{"formula": "LaIr2SnSi", "sg": "I4mm", "xc": "PET-OMat-S (machine-learned potential)", "remark": "without LO-TO splitting", "maximum zone-center phonon frequency (no LO-TO splitting) [cm^-1]": 356}
{"formula": "Y2ScIrGa3Sn2", "sg": "Amm2", "xc": "GGA-PBEsol", "E_form [eV per atom]": -0.74}
{"formula": "monoclinic Al₃In₂P₂Sb₃", "sg": "Cm, no. 8", "xc": "r²SCAN+D3(BJ)", "computed band gap [eV]": 1.20}
{"formula": "tetragonal Al₅PtNi₂", "sg": "I4/mmm, no. 139", "xc": "rev-vdW-DF2", "V/N [Å³/atom]": 13.5}
{"formula": "rock-salt CdO", "case": "+0.75% uniaxial strain parallel to [001]", "xc": "r2SCAN meta-GGA", "V/N [Å³/atom]": 13.2, "lab value": "unstrained CdO (Fm-3m): volume = 12.94 Å³/atom (diffraction)"}
{"formula": "hexagonal WSTe", "sg": "P6₃mc, no. 186", "xc": "GGA-PBEsol", "computed minimum vertical band gap [eV]": 1.504}
{"formula": "monoclinic HfSnS₂Se₂", "sg": "Cm, no. 8", "xc": "optB86b-vdW", "DOS near EF (about ±0.2 eV) [states/eV per atom]": 0.191}
{"formula": "monoclinic Li₂SrCaMg₂Si₂N₆", "sg": "C2, no. 5", "xc": "GGA-PBEsol", "V/N [Å³/atom]": 11.9}
{"formula": "α-SrSiO₃", "xc": "PBE0", "computed minimum vertical band gap [eV]": 7.201}
{"formula": "tetragonal Ti₂VW₃", "sg": "P4/mmm, no. 123", "xc": "GGA-PBEsol", "DOS near EF (about ±0.2 eV) [states/eV per atom]": 1.379, "arithmetic mean of the Voigt and Reuss shear moduli [GPa]": 49.28, "E_Hill [GPa]": 137.5, "elastic stiffness coefficient c11 [GPa]": 301.6, "elastic stiffness coefficient c12 [GPa]": 186.2, "elastic stiffness coefficient c13 [GPa]": 173.6}
{"formula": "orthorhombic Ca₂HgO₃", "sg": "Immm, no. 71", "xc": "BLYP", "remark": "doubtful", "direction-averaged optical dielectric constant": 6.256, "long-wavelength index of refraction (isotropic average)": 2.501}
{"formula": "Na2IrF6", "sg": "P-31m", "xc": "HISS", "maximum local spin moment [μ_B]": 0.657}
{"formula": "cubic Zr₃TiO₈", "sg": "P4̄3m, no. 215", "case": "-1.2% biaxial strain parallel to (001)", "xc": "r2SCAN meta-GGA", "remark": "doubtful", "electron effective mass m* [m_e]": 2.13}
{"formula": "monoclinic VNi₂Te₆", "sg": "C2/m, no. 12", "case": "1.5 GPa", "xc": "HSE06+D3(BJ)", "net magnetic moment μ [Bohr magnetons per atom]": 0.21}
{"formula": "Sr2MgHgAs4", "sg": "I-4m2", "xc": "mBEEF", "DOS near EF (about ±0.2 eV) [states/eV per atom]": 0.112}
{"formula": "trigonal Ge₅Si₁₀C", "sg": "P3m1, no. 156", "case": "+2% biaxial (0001) strain at constant perpendicular cell length", "xc": "GGA-PBEsol", "computed band gap [eV]": 0.00}
{"formula": "tetragonal Mn₈Ge", "sg": "I4/mmm, no. 139", "case": "+0.8% biaxial strain parallel to (001)", "xc": "GGA-PBEsol", "V/N [Å³/atom]": 10.8}
{"formula": "orthorhombic Al₂TaC₂", "sg": "Immm, no. 71", "case": "1.5 GPa", "xc": "HSE06 hybrid DFT", "DOS near EF (about ±0.2 eV) [states/eV per atom]": 0.244}
{"formula": "trigonal GaAl₃SbAs₃", "sg": "P3m1, no. 156", "case": "-1.2% biaxial strain parallel to (0001)", "xc": "SCAN0", "computed band gap [eV]": 1.58}
{"formula": "triclinic C₁₂H₁₂N₂Te₂", "sg": "P1̄, no. 2", "case": "+1.2% uniaxial strain parallel to [001]", "xc": "DD-RSH-CAM", "computed minimum vertical band gap [eV]": 3.134}
{"formula": "triclinic PdInF₆", "sg": "P1̄, no. 2", "case": "+1.2% uniaxial strain parallel to [100]", "xc": "SevenNet-0 (machine-learned potential)", "strain energy Es [meV per atom]": 0.097, "uniaxial stress σ (positive in tension) [GPa]": 0.161}
{"formula": "tetragonal SrLi₄Ge₃", "sg": "P4/mmm, no. 123", "xc": "GGA-PBEsol", "bulk modulus B0 [GPa]": 32}
{"formula": "monoclinic CdAlInS₂Te₂", "sg": "C2, no. 5", "xc": "PBEsol+D3(BJ)", "V/N [Å³/atom]": 27.3}
{"formula": "tetragonal La₃Cu₂O₇", "sg": "I4/mmm, no. 139", "xc": "HSE06 hybrid DFT", "computed band gap [eV]": 0.00}
{"formula": "orthorhombic MoW₃Te₈", "sg": "Imm2, no. 44", "xc": "rev-vdW-DF2", "remark": "doubtful", "mh* (harmonic average over directions) [m_e]": 0.523}
{"formula": "Sr2CoNbO6", "sg": "Fm-3m", "xc": "PET-OMAD-S (machine-learned potential)", "remark": "without LO-TO splitting", "maximum zone-center phonon frequency (no LO-TO splitting) [cm^-1]": 791}
{"formula": "monoclinic MnSnS₄", "sg": "P2/m, no. 10", "case": "opposite spins on successive (001) layers", "xc": "HSE06 hybrid DFT", "net magnetic moment μ [Bohr magnetons per atom]": 0.00}
{"formula": "MnCo2PtNi4", "sg": "P4/mmm", "xc": "HSE06 hybrid DFT", "remark": "doubtful", "V/N [Å³/atom]": 12.3}
{"formula": "tetragonal AuInSnTe₄", "sg": "I4̄, no. 82", "case": "in the AgInSnTe₄ lattice", "xc": "HSE06 hybrid DFT", "computed minimum vertical band gap [eV]": 0.931, "mh* (harmonic average over directions) [m_e]": 0.191}
{"formula": "Pb2SrCaS4", "sg": "P2/m", "xc": "GLLB-SC", "electron effective mass m* [m_e]": 0.34}
{"formula": "cubic Rb₂PdH₆", "sg": "Fm3̄m, no. 225", "case": "+0.5% biaxial strain parallel to (001)", "xc": "G0W0+BSE", "EB of the lowest-lying direct exciton [eV]": 1.385, "index of refraction n at a wavelength of 589 nm accounting for electron-hole attraction": 1.763}
{"formula": "monoclinic C₈H₁₂", "sg": "C2/c, no. 15", "case": "6 GPa", "xc": "r²SCAN+D3(BJ)", "lattice constant a [Å]": 13.46, "b-axis length [Å]": 5.430, "length of lattice vector c [Å]": 7.866, "crystallographic density Dx [g/cm^3]": 1.433, "mean nearest-neighbour (NN) spacing [Å]": 1.119, "minimum first-shell distance around C [Å]": 1.074, "lab value": "C8H12 (C2/c): b = 6.072 Å (103 K, diffraction, on the paper's own axes)"}